Compound & Space group & Case & Functional & Remark & Result & experimental value \\
\hline
monoclinic Pb$_3$Se$_2$Te & C2/c & - & r²SCAN+rVV10 & - & average volume per atom 31 Å³ per atom & - \\
monoclinic Au-Pd-In compound Au$_4$PdIn & C2/m & - & HSE06 & - & E$_{form}$ -0.2 eV atom⁻¹ & - \\
cubic lead titanium fluoride (PbTiF$_6$) & Fm$\bar{3}$m & - & vdW-DF-cx & - & hole eff. mass (directional harmonic avg.) 0.681 m_e; Hill-averaged shear modulus G$_H$ 13.49 GPa; polycrystalline Young's modulus (Hill) 37.43 GPa; C$_{11}$ 142.2 GPa; C$_{12}$ 11.57 GPa & - \\
orthorhombic BiSbO$_3$ & Pna2$_1$ & - & HSE06 & - & calculated E$_g$ (direct) 3.420 eV & - \\
Sc2InGaN4 & Cmmm & - & PBEsol & - & average volume per atom 11 Å³ per atom & - \\
wurtzite zinc telluride & P6$_3$mc & - & r2SCAN & - & average volume per atom 29 Å³ per atom & volume 27.59 Å³/atom (diffraction) \\
cubic beryllium zinc selenide (Be$_3$ZnSe$_4$) & P$\bar{4}$3m & - & PBEsol & - & lowest optical phonon frequency at Γ (imaginary shown as negative) 100.3 cm-1 & - \\
rhombohedral Sr-Pd-Cu compound SrPdCu$_2$ & R$\bar{3}$m & same cell size and shape as SrAgCu$_2$ & mBEEF & - & calculated E$_{gap}$ 0.0 eV & - \\
MgTiCuIn & P4mm & - & PBEsol & - & DOS within ~0.2 eV of E$_F$ 0.782 states/eV per atom; average v$_F$ 2.692 10⁵ m/s; Hill-averaged shear modulus G$_H$ 42.39 GPa; polycrystalline Young's modulus (Hill) 108.5 GPa; C$_{11}$ 127.3 GPa; C$_{12}$ 59.72 GPa & - \\
Ag6BiSb & Pmm2 & - & r2SCAN & - & average distance d$_{avg}$ from Bi to the 12 nearest atoms 3.089 Å & - \\
monoclinic Cd$_3$PBrI$_2$ & Pm & +1.5% strain applied along the [010] axis & DSH & - & calculated E$_{gap}$ 2.9 eV & - \\
CaCuP & P63/mmc & - & rMS-RPBEl & - & average volume per atom 19 Å³ per atom & - \\
cubic rhenium silicide (Re$_3$Si) & Pm$\bar{3}$n & - & HSE06 & - & calculated E$_{gap}$ 0.0 eV & - \\
monoclinic AgBSe$_2$ & Cc & - & HSE06 & - & calculated E$_g$ (direct) 2.370 eV & - \\
Ta3HfW2 & P4/mmm & - & HSE06 & - & average volume per atom 18 Å³ per atom & - \\
orthorhombic Ta-Ru compound TaRu$_2$ & Cmmm & - & r2SCAN & - & lowest optical phonon frequency at Γ (imaginary shown as negative) 95.26 cm-1 & - \\
NiAu2CuSn2 & Immm & at 4 GPa & HSE06 & - & average volume per atom 17 Å³ per atom & - \\
hexagonal Cs$_3$BS$_3$ & P6$_3$/m & - & r2SCAN & - & static relative permittivity 4 & - \\
rhombohedral tantalum molybdenum carbide (TaMoC$_2$) & R3m & - & PBEsol & - & lowest optical phonon frequency at Γ (imaginary shown as negative) 166.3 cm-1; 300 K lattice-scattering resistivity in the basal plane 27.44 μΩ-cm; c-axis ρ$_e$-ph at 300 K 17.56 μΩ-cm; λ$_e$-ph 0.581; mean free path l$_e$ of conduction electrons at 300 K 4.895 nm & - \\
WTi4 & C2/m & - & r2SCAN & without LO-TO splitting & highest-frequency Γ mode without LO–TO splitting 228 cm-1 & - \\
triclinic ordered SrAs$_{0.25}$P$_{2.75}$ & P1 & - & DSH & - & calculated E$_g$ (direct) 2.288 eV & - \\
orthorhombic PdRb$_2$F$_3$Br & Amm2 & - & PBEsol & - & θ$_D$^el 172.1 K & - \\
Sr2AlNbO6 & Fm-3m & - & vdW-DF-cx & - & calculated E$_{gap}$ 3.0 eV & - \\
tetragonal CdSiN$_2$ & I$\bar{4}$2d & at 15 GPa & HISS+SOC & - & calculated E$_{gap}$ 4.2 eV & - \\
Sr2AgAs & Fm-3m & - & PBEsol & - & Hill-averaged shear modulus G$_H$ 27.68 GPa; polycrystalline Young's modulus (Hill) 68.22 GPa; C$_{11}$ 89.56 GPa; C$_{12}$ 18.87 GPa; C$_{44}$ 23.49 GPa; Poisson's ratio (Hill) 0.232 & - \\
6R-lead iodide & - & - & rev-vdW-DF2 & - & calculated E$_g$ (direct) 2.151 eV & PbI2 (P-3m1): band gap 2.3 eV \\
tetragonal CuAu$_2$SiTe$_4$ & I$\bar{4}$ & - & PBEsol & - & E$_{form}$ 0.0 eV atom⁻¹ & - \\
orthorhombic NiSbO$_2$ & C222$_1$ & +3% uniaxial deformation along [100], cell otherwise fixed & MACE-MPA-0 (machine-learned potential) & doubtful: it relaxed to a cell whose proportions differ from the given one's by over 8%; without LO-TO splitting & highest-frequency Γ mode without LO–TO splitting 513 cm-1 & - \\
cubic lithium silver sulfide (LiAgS) & F$\bar{4}$3m & same cell size and shape as LiAgSe & AM05 & - & calculated E$_g$ (direct) 0.433 eV & - \\
hexagonal Ti-Al compound Ti$_2$Al & P$\bar{6}$2m & - & r²SCAN+rVV10 & - & calculated E$_{gap}$ 0.0 eV & - \\
Ba2AgSi & R3m & - & HSE06 & without LO-TO splitting & highest-frequency Γ mode without LO–TO splitting 226 cm-1 & - \\
CdZn3Se4 & Pm & - & DSH & - & calculated E$_{gap}$ 2.6 eV & CdZn3Se4 (alloy, F-43m): band gap 2.46 eV (film, 15 K, photoluminescence) \\